First-principles data

HSE06+D3 predicts that C2H6Zn in P21/c (at 4 GPa) has a calculated min. direct gap of 5.647 eV. HSE gives Na2ScBiSe2S2 in P2/m, no. 10 (+1% (001) biaxial strain) a calculated min. direct gap of 2.680 eV, a 50th-percentile optical transition energy of 5.230 eV, a strain-induced change in total energy of 1.380 meV/atom and an average in-plane normal stress (+ tensile, − compressive) of 1.080 GPa. evGW@r2SCAN gives RbCaH3 in Pm-3m (+2.4% biaxial strain in the (001) plane, other dimensions held) a calculated min. direct gap of 7.427 eV. HSE gives NaClF6 in R-3m, no. 166 a calculated min. direct gap of 4.470 eV. HSE predicts that Cs2MgZnAg2S4 in C222, no. 21 has a calculated min. direct gap of 3.256 eV and a 50th-percentile optical transition energy of 7.209 eV. HSE predicts that CoPSe in P2_1/c, no. 14 (+2.4% (100) biaxial strain, out-of-plane dimension fixed) (remark: doubtful: the step to a band edge, which was taken from another method's bands, may not hold here) has a calculated min. direct gap of 1.538 eV. HSE06+D3(BJ) predicts that C2H10N2O5 in P2_12_12, no. 18 has a calculated min. direct gap of 5.091 eV. HSE predicts that Sn2TiS6 in P-31m, no. 162 has a calculated min. direct gap of 1.193 eV. HSE gives HgInN3O6 in R3 a calculated min. direct gap of 2.825 eV. PBE0@PBE predicts that MgZn2InGaO6 in Pm (+1.5% biaxial strain in the (001) plane, other dimensions held) has a calculated min. direct gap of 3.356 eV. HSE gives Ba3Mg4Zn2Sb6 in P31m (-0.8% uniaxial strain along [11-20]) a calculated min. direct gap of 1.235 eV, a hole effective mass (harmonic mean over directions) of 0.217 mₑ, a strain-induced change in total energy of 0.427 meV/atom and an axial stress under uniaxial loading (tensile positive) of -0.526 GPa. sX-LDA gives a two-dimensional (2D) nanosheet of Ge2SeTe a calculated min. direct gap of 0.939 eV. optPBE-vdW predicts that C20H8N2S4 in P2_1, no. 4 (pressurized to 6 GPa) has a calculated min. direct gap of 1.480 eV. HSE predicts that SrLaCuS3 in Cmcm, no. 63 ([010] axis strained uniaxially by +0.8%) has a calculated min. direct gap of 2.566 eV. Measurements on unstrained SrLaCuS3 (alloy, Pnma) find a band gap of 1.86 eV (diffuse reflectance). M06 gives Ga2InB3N6 in P-62m, no. 189 a calculated min. direct gap of 2.804 eV. r²SCAN gives scheelite LuNbO4 (+2.4% (001) biaxial strain) a calculated min. direct gap of 4.248 eV.